Computed values

1. LiGaS2 in R3m: GW (G0W0@PBE) calculated band gap 2.14 eV; vs measured: LiGaS2 (Pna21): band gap 4.15 eV
2. GaAl3As3Sb in Cm, (010) surface, 10.2 Å film: PBE0@PBE calculated band gap 1.84 eV
3. CdZnSe2 in P3m1, (11-20) surface, 4.1 Å film: DFT (PBE) calculated band gap 2.83 eV; vs measured: bulk CdZnSe2 (alloy, F-43m): band gap 2.1 eV (experimental value quoted from Adachi's 2009 compilation)
4. In5GaTe6, isolated sheet: PBE0@PBE calculated band gap 2.88 eV
5. MgCdZn6O8 in Cm: LAK calculated band gap 1.41 eV
6. SnO in Pmn21, sheet, 2 layers: HSE06@PBE calculated band gap 2.82 eV; vs measured: SnO (P4/nmm): optical gap 4.2 eV (nanostructure, 1 layer, electron energy-loss onset)
7. Al4PAsSb2 (010) in Cm, 10.4 Å film: DFT (PBEsol) calculated band gap 0.39 eV
8. WMo3SSe7 in Cm, isolated sheet, 2 layers: HSE06@PBE calculated band gap 1.77 eV
9. Zn3SO2 (110) in Cmc2_1, 15.5 Å film: DFT (PBE) calculated band gap 1.55 eV
10. NbPSe in C2/m: RPBE calculated band gap 0.00 eV
11. K2ZnCdO3 in P21: r2SCAN meta-GGA calculated band gap 1.42 eV
12. Hf3ZrSSe7 in Cm: rev-vdW-DF2 calculated band gap 0.23 eV
13. w-BN (11-20) in P6_3mc, 3.8 Å film: DFT (PBE) calculated band gap 2.17 eV; vs measured: bulk BN (h-BN, P63/mmc): band gap 5.9 eV (approximate)
14. Cd5S3Se2 (010) in Cm, 4.3 Å film: DFT (PBE) calculated band gap 2.01 eV
15. Mg3Al2N4 in C2/c: HSE06@PBE calculated band gap 4.14 eV
16. Ca6SiCO2 in Fm-3m: HSEsol calculated band gap 0.59 eV
17. NaSnP in P63mc, (11-20) surface, 9.8 Å film: PBE0@PBE calculated band gap 1.22 eV; vs measured: bulk NaSnP (P63mc): band gap 0.95 eV (powder, diffuse reflectance)
18. rutile MgF2 (101), 10.3 Å film: DFT (PBE) calculated band gap 5.95 eV; vs measured: bulk MgF2 (P42/mnm): band gap 12.0 eV
19. AgBiS2 (11-20) in R-3m, 6.1 Å film: DFT-LDA calculated band gap 0.00 eV; vs measured: bulk AgBiS2 (phase not stated): band gap 0.9 eV (reflectivity)
20. Hg3Zn2Se2Te3 (11-20) in R3m, 6.7 Å film: DFT (PBE) calculated band gap 0.98 eV
21. Cd2Al5 (100) in I4/mmm, 5.9 Å film: PW91 calculated band gap 0.00 eV
22. Al2AsSb (11-20) in R3m, 8.5 Å film: DFT (PBEsol) calculated band gap 0.89 eV
23. Li2Nb2N3F3 in C2: r2SCAN meta-GGA calculated band gap 1.83 eV
24. γ-TeO2 (010), 5.1 Å film: HSE03 calculated band gap 4.03 eV; vs measured: bulk TeO2 (amorphous): optical gap 3.79 eV (UV optical absorption)